First-principles data

Formula  Symmetry  Case  Theory  Volume [Å³/atom]  expt.
VWMoMn  P4/nmm  -  r²SCAN  13.8  -
W2Mo2CrN5  P3m1  uniaxial strain ∥ [0001]: -0.75%  GAM  9.8  -
magnesium orthogermanate  P-3m1  -  SevenNet-l3i5+D3(BJ) (machine-learned potential)  11.1  Mg2GeO4 (Fd-3m): volume = 10.01 Å³/atom (diffraction)
ordered Ba0.25Sr0.5Ca0.25Hf0.5Ti0.5O3  R3m  -  MACE-MPA-0 (machine-learned potential)  13.5  -
Ba3Ge2Si2  Immm  -  r²SCAN  29.3  -
ordered In2.5Al0.5N2Sb  Pmm2  -  r²SCAN  19.6  -
CrPt6Bi  P4/mmm  -  PBEsol  15.9  -
Cd6S2SeTe3  P3m1  -0.8% equibiaxial strain in (10-10)  r²SCAN  30.5  -